First-principles data

Within LDA, CrSe2 [P63/mmc] (+2% biaxial strain in the (0001) plane, other dimensions held) is found to have a calculated energy gap of 0.35 eV. In the lab, CrSe2 (1H (trigonal prismatic) monolayer, P63/mmc) shows a band gap of 0.75 eV (monolayer, film, nanostructure, scanning tunneling spectroscopy).